Crystal  Symmetry  System  Functional  Volume [Å³/atom]  expt.
gamma-MoC  -  +2% axial strain in the [1-100] direction  BEEF-vdW  10.6  -
CaC2N2S2  C2/c  -  r2SCAN meta-GGA  17.3  volume = 17.37 Å³/atom (diffraction)
Zr$_4$Ti$_2$BSb$_2$  Amm2, no. 38  -  SevenNet-l3i5 (machine-learned potential)  19.4  -
Mg$_2$PbZnTe$_4$  Pm, no. 6  -  GGA-PBEsol  32.8  -
CaHF  P-43m  -  r2SCAN meta-GGA  13.4  -
Mg$_2$Sn$_2$PAs$_3$  Cc, no. 9  -  MACE-MPA-0 (machine-learned potential)  27.6  -
B2 PdAl  -  -  PET-OMAD-S (machine-learned potential)  14.1  -
Ta$_2$TiNb$_{12}$  I4/m, no. 87  -0.75% axial strain in the [001] direction  r2SCAN meta-GGA  17.9  -
Mg$_2$STe  P1, no. 1  -  SevenNet-l3i5 (machine-learned potential)  28.2  -
MoCu$_2$B$_4$  Immm, no. 71  +1.5% axial strain in the [010] direction  PET-OMat-S (machine-learned potential)  9.0  -
Zr$_2$Ti$_5$C$_3$N$_4$  R3m, no. 160  -1.2% isotropic strain within the (0001) plane  PET-OMat-S (machine-learned potential)  10.5  -
AgAuNiIn  P3m1, no. 156  -  GGA-PBEsol  16.5  -